Calculated properties

Within r2SCAN meta-GGA, cubic strontium titanate (at 16 GPa) is found to have a cell volume per atom of 11.2 Å^3/atom. Experiment gives SrTiO3 (Pm-3m) at ambient pressure a volume of 11.91 Å³/atom (diffraction). Within DFT (PBEsol), sodium manganese dioxide (P-1, no. 2) is found to have an a-axis length of 2.831 Å, a unit cell dimension b of 3.177 Å, a lattice constant c of 5.512 Å, a mass per unit volume of 4.270 g/cc and a mean NN distance of 2.013 Å. Experimentally, NaMnO2 (β, Pmmn) has a density of 4.2 g/cm³. Within r2SCAN meta-GGA, RuMn3Se8 (R-3, no. 148) is found to have a calculated E_gap of 0.00 eV. Within PBE0@PBE, WMoS2Se2 (Cm, no. 8) is found to have a calculated E_gap of 2.05 eV. Experiment gives WMoS2Se2 (alloy, P63/mmc) an optical gap of 1.74 eV (nanostructure, UV-Vis absorbance). Within DFT (PBE), In5Ga3N8 (P-4, no. 81) (biaxial ε∥ = +0.5%, (001) plane) is found to have an energy relative to the unstrained structure of 0.332 meV atom⁻¹ and a mean in-plane stress σ∥ (positive = tensile) of 0.812 GPa. Cu2ZnGeTe4 (I-42m) (+2.4% biaxial strain in the (001) plane) was studied in DFT-LDA, where its cell volume per atom equals 26.1 Å^3/atom. NbMo3S8 (P-6m2, no. 187) (-1.5% uniaxial strain parallel to [0001]) was studied in PBE+D3(BJ), where its a-axis length equals 3.187 Å, its lattice constant c equals 23.61 Å, its mass per unit volume equals 5.093 g/cc, its mean NN distance equals 2.413 Å, its shortest S–X distance (X in the first shell) equals 2.404 Å and its maximum first-shell S–neighbour separation r_max equals 2.440 Å. Within DFT (PBEsol), filled skutterudite LaFe4P12 (biaxial ε∥ = +2.25%, (001) plane) (remark: doubtful) is found to have a near-Fermi-level density of states (DOS, window half-width ≈ 0.4 eV) of 0.300 states/eV per atom. Within SevenNet-0 (machine-learned potential), CaNaO2 (P4/mmm, no. 123) is found to have a Voigt–Reuss–Hill shear modulus of 33.67 GPa, an E_VRH of 87.35 GPa, a highest Γ-point phonon frequency of the simulation cell of 406.8 cm-1, a Poisson's ratio (Voigt–Reuss–Hill average) of 0.297, an aggregate compressional wave velocity VP of 6.425 km/s and a transverse sound velocity vt of the polycrystalline aggregate of 3.452 km/s. MoReSn2S8 (P3m1, no. 156) (-2.4% uniaxial strain parallel to [11-20]) was studied in PBE+D3(BJ), where its a-axis length equals 3.401 Å, its lattice constant c equals 23.61 Å, its mass per unit volume equals 5.550 g/cc, its mean NN distance equals 2.479 Å, its shortest Re–X distance (X in the first shell) equals 2.406 Å and its maximum first-shell Re–neighbour separation r_max equals 2.421 Å. Within SevenNet-l3i5 (machine-learned potential), TiMoCoAl5 (P4/mmm, no. 123) (remark: without LO-TO splitting) is found to have a highest Γ-point phonon frequency of 373 cm-1. Within DFT (PBEsol), ZnSnAl4O8 (C2/m, no. 12) (remark: doubtful) is found to have a hole effective mass (harmonic mean over directions) of 1.387 mₑ. Within TPSS, silica (P6322, no. 182) is found to have a calculated minimum direct energy gap of 5.855 eV. Experimentally, SiO2 (P42/mnm) has an optical gap of 8.75 eV (single crystal, 290 K, optical absorption threshold). Within PET-OMAD-S (machine-learned potential), AgCu5Al2 (R-3m, no. 166) is found to have a cell volume per atom of 12.7 Å^3/atom. K2SbNbO6 (Fm-3m, no. 225) was studied in DFT (PBE), where its Voigt–Reuss–Hill shear modulus equals 113.3 GPa, its E_VRH equals 275.8 GPa, its C11 equals 356.6 GPa, its C12 equals 65.83 GPa, its C44 equals 95.77 GPa and its Poisson's ratio (Voigt–Reuss–Hill average) equals 0.218. Fe6AgNi (P-6m2) was studied in revTPSS, where its near-Fermi-level density of states (DOS, window half-width ≈ 0.2 eV) equals 1.252 states/eV per atom, its electron spin polarization in an energy window around EF equals -46.13 % and its largest local spin magnetic moment μ_spin equals 2.480 Bohr magnetons.